First-principles data

Calculations on Ag2CdSiSe2Te2 (Fmm2, No. 42) ((001) biaxial strain, ε = +2%) with HSE06 yield a lattice constant a of 8.649 Å, a lattice constant b of 8.922 Å, a lattice constant c of 12.06 Å, a density of 5.489 g/cm³, a mean distance to the nearest neighbour of 2.512 Å and a shortest distance from Se to its first shell of neighbours of 2.303 Å.
With HSE06+D3, we obtain for C14H12O8S4 (P-1, No. 2) ((001) biaxial strain, ε = +2%) a lattice constant a of 6.978 Å, a lattice constant b of 8.124 Å, a lattice constant c of 8.368 Å, a density of 1.617 g/cm³, a mean distance to the nearest neighbour of 1.247 Å and a shortest distance from C to its first shell of neighbours of 1.087 Å. As measured, C14H12O8S4 (P-1) has a = 6.867, b = 7.878, c = 8.434 Å (single crystal, 100 K, single-crystal X-ray diffraction, on the paper's own axes).
Calculations on Zr4MnPdP2 (Pm, No. 6) with r²SCAN yield a lattice constant a of 5.389 Å, a lattice constant b of 3.728 Å, a lattice constant c of 7.632 Å, a density of 6.801 g/cm³, a mean distance to the nearest neighbour of 2.582 Å and a β of the conventional cell of 110.5 °.
With r²SCAN, we obtain for Si2CGe (Cm) (+1.5% biaxial strain in the (001) plane) a lattice constant a of 13.15 Å, a lattice constant b of 3.505 Å, a lattice constant c of 8.389 Å, a density of 3.777 g/cm³, a mean distance to the nearest neighbour of 2.074 Å and a shortest distance from Si to its first shell of neighbours of 1.872 Å.
Calculations on BaMoV2O8 (P-3m1, No. 164) with r²SCAN yield a lattice constant a of 5.560 Å, a lattice constant c of 7.158 Å, a density of 4.013 g/cm³ and a mean distance to the nearest neighbour of 1.824 Å.
With r²SCAN, we obtain for PbTe3 (P4/nmm) a lattice constant a of 4.513 Å, a lattice constant c of 13.15 Å, a density of 7.314 g/cm³ and a mean distance to the nearest neighbour of 3.168 Å.
Calculations on Ti7Sn4 (R-3m) with PBEsol yield a lattice constant a of 5.634 Å, a lattice constant c of 22.10 Å, a density of 6.642 g/cm³ and a mean distance to the nearest neighbour of 2.755 Å.
Calculations on Pt6AgAu (P4/mmm, No. 123) ((001) biaxial strain, ε = +1.5%) with r²SCAN yield a lattice constant a of 4.046 Å, a lattice constant c of 7.759 Å, a density of 19.29 g/cm³, a mean distance to the nearest neighbour of 2.799 Å, a shortest distance from Pt to its first shell of neighbours of 2.795 Å and a longest distance from Pt to its first shell of neighbours of 2.861 Å.
Calculations on Na2UO4 (Pbam) with r²SCAN yield a lattice constant a of 5.686 Å, a lattice constant b of 9.691 Å, a lattice constant c of 3.511 Å, a density of 5.975 g/cm³, a mean distance to the nearest neighbour of 2.117 Å and a shortest distance from U to its first shell of neighbours of 1.918 Å. In the lab, it shows a = 9.762, b = 5.729, c = 3.496 Å (295 K, on the paper's own axes). In the lab, Na2UO4 (phase not stated) shows a density of 5.51 g/cm³.
Calculations on Y4Co3Zn (Pmm2) (+0.5% biaxial strain in the (010) plane) with PBEsol yield a lattice constant a of 3.984 Å, a lattice constant b of 3.945 Å, a lattice constant c of 10.31 Å, a density of 6.127 g/cm³, a mean distance to the nearest neighbour of 2.593 Å and a shortest distance from Y to its first shell of neighbours of 2.778 Å.
With r²SCAN, we obtain for LaCu2BiO2Te2 (Cmm2, No. 35) (P4mm configuration) a lattice constant a of 5.818 Å, a lattice constant b of 5.819 Å, a lattice constant c of 9.481 Å, a density of 7.885 g/cm³ and a mean distance to the nearest neighbour of 2.507 Å.
Calculations on Ag3AsS4 (Pmn21, No. 31) ((100) biaxial strain, ε = +1%) with HSE06 yield a lattice constant a of 7.821 Å, a lattice constant b of 7.060 Å, a lattice constant c of 6.722 Å, a density of 4.714 g/cm³, a mean distance to the nearest neighbour of 2.325 Å and a shortest distance from Ag to its first shell of neighbours of 2.553 Å. Measurements on Ag3AsS4 (Pmn21) find a = 7.801, b = 6.973, c = 6.567 Å (diffraction, on the paper's own axes).
With r²SCAN, we obtain for Hf3Zr2N4 (C2/m, No. 12) ((001) biaxial strain, ε = +2.4%) a lattice constant a of 10.85 Å, a lattice constant b of 3.275 Å, a lattice constant c of 7.881 Å, a density of 10.64 g/cm³, a mean distance to the nearest neighbour of 2.224 Å and a shortest distance from N to its first shell of neighbours of 2.191 Å.
With r²SCAN, we obtain for NiSeTe (P213, No. 198) (under 5 GPa) a lattice constant a of 6.055 Å, a density of 7.938 g/cm³, a mean distance to the nearest neighbour of 2.489 Å, a shortest distance from Ni to its first shell of neighbours of 2.457 Å, a longest distance from Ni to its first shell of neighbours of 2.552 Å and a change in volume of -5.250 %. When NiSeTe (kitkaite, P-3m1) at ambient pressure is measured, the density is 7.19 g/cm³ (from lattice constants, X-ray).
With r²SCAN, we obtain for WMo2 (P-1, No. 2) a lattice constant a of 2.739 Å, a lattice constant b of 5.245 Å, a lattice constant c of 6.884 Å, a density of 13.17 g/cm³, a mean distance to the nearest neighbour of 2.735 Å and a shortest distance from Mo to its first shell of neighbours of 2.735 Å.
With HSE06, we obtain for Cu3VSe2Te2 (Cmm2, No. 35) (Cmm2 configuration) a lattice constant a of 8.055 Å, a lattice constant b of 8.411 Å, a lattice constant c of 5.811 Å, a density of 5.523 g/cm³ and a mean distance to the nearest neighbour of 2.409 Å.
Calculations on CrGaAl2 (I4/mmm) with PBEsol yield a lattice constant a of 3.732 Å, a lattice constant c of 8.038 Å, a density of 5.212 g/cm³ and a mean distance to the nearest neighbour of 2.639 Å.
With r²SCAN, we obtain for La3Ni4Ga2 (C2/m, No. 12) a lattice constant a of 10.25 Å, a lattice constant b of 4.218 Å, a lattice constant c of 8.212 Å, a density of 7.480 g/cm³, a mean distance to the nearest neighbour of 2.595 Å and a β of the conventional cell of 98.54 °.
With HSE06, we obtain for ordered In0.75Al0.25Sb0.25P0.5As0.25 (Ima2, No. 46) ((001) biaxial strain, ε = +2%) a lattice constant a of 8.636 Å, a lattice constant b of 8.687 Å, a lattice constant c of 11.76 Å, a density of 4.742 g/cm³, a mean distance to the nearest neighbour of 2.560 Å and a shortest distance from Al to its first shell of neighbours of 2.456 Å.
Calculations on InPd6Te (P4/mmm, No. 123) with r²SCAN yield a lattice constant a of 4.017 Å, a lattice constant c of 8.081 Å, a density of 11.22 g/cm³, a mean distance to the nearest neighbour of 2.836 Å, a shortest distance from Pd to its first shell of neighbours of 2.834 Å and a longest distance from Pd to its first shell of neighbours of 2.864 Å.
Calculations on Ni2MnGa (I4/mmm) (at 15 GPa) with PBEsol yield a lattice constant a of 3.642 Å, a lattice constant c of 6.532 Å, a density of 9.278 g/cm³, a mean distance to the nearest neighbour of 2.446 Å, a shortest distance from Mn to its first shell of neighbours of 2.446 Å and a longest distance from Mn to its first shell of neighbours of 2.575 Å. In experiments on Ni2MnGa (L21, Fm-3m) at ambient pressure, the density is 8.13 g/cm³ (293 K, X-ray density from cell 5.827 A, X-ray diffraction). In experiments on Ni2MnGa (non-modulated tetragonal martensite, I4/mmm) at ambient pressure, a = 3.852, c = 6.58 Å.
With r²SCAN, we obtain for NbWB2 (Amm2, No. 38) a lattice constant a of 3.124 Å, a lattice constant b of 3.233 Å, a lattice constant c of 8.581 Å, a density of 11.43 g/cm³ and a mean distance to the nearest neighbour of 2.117 Å.
With r²SCAN, we obtain for LaPd4Al3 (C2/m) (+2% biaxial strain in the (0001) plane) a lattice constant a of 7.575 Å, a lattice constant b of 4.373 Å, a lattice constant c of 9.084 Å, a density of 7.416 g/cm³, a mean distance to the nearest neighbour of 2.623 Å and a shortest distance from La to its first shell of neighbours of 3.168 Å.
With r²SCAN, we obtain for α-WB ((110) biaxial strain, ε = +0.5%) a lattice constant a of 3.136 Å, a lattice constant c of 16.99 Å, a density of 15.48 g/cm³, a mean distance to the nearest neighbour of 2.102 Å, a shortest distance from B to its first shell of neighbours of 1.889 Å and a longest distance from B to its first shell of neighbours of 1.889 Å. In the lab, unstrained WB (Bg, I41/amd) shows a = 3.13, c = 16.96 Å. In the lab, unstrained WB (α, MoB type, I41/amd) shows a density of 15.3 g/cm³.